Calculated properties

Experiment gives SnCu (P63/mmc) a volume of 19.33 Å³/atom (diffraction). Within SevenNet-l3i5 (machine-learned potential), NiAs-type SnCu (P63/mmc) is found to have a volume of 19.3 A^3/atom. Nb$_2$AlC MAX phase (P6$_3$/mmc) (-1.5% biaxial strain in the (10-10) plane) was studied in r2SCAN, where its volume equals 14.3 A^3/atom. In the lab, MoIr (Pmma) shows a volume of 14.64 Å³/atom (diffraction). B19 MoIr (Pmma) was studied in PBE, where its volume equals 15.0 A^3/atom. Within PBEsol, KLiS (F-43m) is found to have a volume of 25.5 A^3/atom. CuAu-ordered GaAlN2 (P-4m2) was studied in LDA, where its volume equals 10.6 A^3/atom. When AgCd (Pm-3m) at ambient pressure is measured, the volume is 18.46 Å³/atom (diffraction). B2 AgCd (at 1.5 GPa) was studied in PET-OMAD-S (machine-learned potential), where its volume equals 17.8 A^3/atom. Li$_2$CuSb (P6$_3$/mmc) was studied in LDA, where its volume equals 16.8 A^3/atom. Experiment gives Ti (P63/mmc) a volume of 17.64 Å³/atom (diffraction). α-Ti (P6$_3$/mmc) was studied in PET-OMAD-S (machine-learned potential), where its volume equals 16.7 A^3/atom. When CdS (F-43m) is measured, the volume is 24.81 Å³/atom (diffraction). Within PBEsol, zinc-blende CdS (F-43m) is found to have a volume of 24.8 A^3/atom. HfWN$_2$ (P-6m2) was studied in r2SCAN, where its volume equals 11.0 A^3/atom. Experiment gives Pt2Ga3 (P-3m1) a volume of 15.95 Å³/atom (diffraction). Pt$_2$Ga$_3$ (P-3m1) was studied in PET-OMat-S (machine-learned potential), where its volume equals 17.0 A^3/atom. Within PBEsol, NbMo$_3$ (Fm-3m) is found to have a volume of 15.8 A^3/atom. Within MS2, AlGaP$_2$ (P-4m2) is found to have a volume of 20.6 A^3/atom. Within PBE, RbKBr$_2$ (P4/mmm) is found to have a volume of 40.6 A^3/atom. BaSr (P4/mmm) was studied in PBEsol, where its volume equals 56.0 A^3/atom. In the lab, unstrained BAs (F-43m) shows a volume of 13.63 Å³/atom (diffraction). Within r2SCAN, cubic BAs (F-43m) (+2.4% biaxial strain in the (110) plane) is found to have a volume of 14.3 A^3/atom. Experimentally, HfH2 (I4/mmm) has a volume of 8.77 Å³/atom (diffraction). ε-HfH2 (I4/mmm) was studied in PBEsol, where its volume equals 8.4 A^3/atom. Measurements on Cu3Sn (Cmcm) find a volume of 14.27 Å³/atom (293 K, diffraction). Within PET-OMAD-S (machine-learned potential), Cu$_3$Sn (Pm-3m) is found to have a volume of 13.8 A^3/atom. Measurements on CuAu3 (Pm-3m) find a volume of 17.07 Å³/atom (diffraction). Within PBEsol, L12 CuAu$_3$ is found to have a volume of 15.7 A^3/atom. Within PBEsol, TaNbC (P3m1) (1 + 1 superlattice) is found to have a volume of 13.7 A^3/atom. AlPb (P4/mmm) was studied in rSCAN, where its volume equals 24.9 A^3/atom. CsKF$_2$ (P4/mmm) was studied in PBE+D3(BJ), where its volume equals 24.4 A^3/atom. As measured, Li (Im-3m) at ambient pressure has a volume of 21.05 Å³/atom (20 K, diffraction). Within PBEsol, bcc Li (at 1 GPa) is found to have a volume of 18.8 A^3/atom. As measured, AlAs (F-43m) has a volume of 22.67 Å³/atom (diffraction). B3 AlAs was studied in r2SCAN, where its volume equals 22.9 A^3/atom.